Simulation summary

* Ti₂TaNbN₄ in R3m, -0.8% isotropic strain within the (0001) plane: PET-OMAD-S (machine-learned potential) average volume per atom 9.8 A^3/atom
* Ge3Si5 in Pmm2: GGA-PBEsol cell parameter a 3.911 Å, lattice parameter b 3.915 Å, c-axis lattice parameter 11.03 Å, volumetric mass density 3.524 g/cm3, average nearest-neighbor distance 2.383 Å, d_min(Si–first shell) 2.367 Å
* Co₂Pt₂SiGe in Pm: vdW-DF-cx (remark: doubtful: it includes the strain energy of another functional's geometry) heat of formation -0.39 eV atom⁻¹
* TiAg in P-6m2: GGA-PBEsol average volume per atom 16.4 A^3/atom; vs lab value: TiAg (P4/mmm): volume 17.17 Å³/atom (diffraction)
* TaNbCo₄ in R-3m, +4.5% isotropic strain within the (0001) plane: GGA-PBEsol relative change in the (0001) interplanar spacing -2.996 %
* ZrGeSi₂O₈ in C2/m, +0.8% isotropic strain within the (001) plane: HSE06@PBE calculated lowest direct band-gap energy E_dir 5.104 eV
* TiTaMo₂ in Imm2: SevenNet-0 (machine-learned potential) (remark: without LO-TO splitting) ω_max(Γ) 208 cm-1
* HgZnTe₂ in P-4m2, -1.5% uniaxial strain parallel to [001]: Stillinger-Weber (force field) lowest q = 0 optical phonon frequency ν_opt (minus sign if imaginary) 63.54 cm-1
* zincblende gallium(III) arsenide: GW (G₀W₀@PBE) calculated bandgap 0.94 eV; vs lab value: band gap 1.4 eV (zincblende)
* silver(I) selenide in Fm-3m, -2.4% isotropic strain within the (001) plane: GGA-PBE average volume per atom 22.2 A^3/atom; vs lab value: unstrained Ag2Se (P212121): volume 19.86 Å³/atom (290 K, diffraction)
* SnGeS₂ in Pmn2₁: DFT-LDA directional harmonic mean hole mass ⟨1/mh*⟩⁻¹ 0.298 m0
* ScInGa2O6 in R3, -0.5% biaxial strain in the (0001) plane: DFT-LDA strain energy per atom 0.777 meV/atom, average in-plane stress (σxx + σyy)/2 (tensile > 0) -2.090 GPa
* cubic BaPbO3 in Pm-3m: PET-OMat-S (machine-learned potential) average volume per atom 16.5 A^3/atom; vs lab value: BaPbO3 (C2/m): volume 15.47 Å³/atom (diffraction)
* Si₂GeN₄ in P2₁/m, +1% uniaxial strain parallel to [010]: HSE06@PBE calculated lowest direct band-gap energy E_dir 5.335 eV
* TiRuIrAl in P4mm, at 9 GPa: r2SCAN meta-GGA average volume per atom 13.5 A^3/atom
* tungsten telluride, two-dimensional crystal, in-plane uniaxial ε = +4%, ⊥ shortest lattice translation, other dimensions kept constant: GGA-PBE electron work function 4.45 eV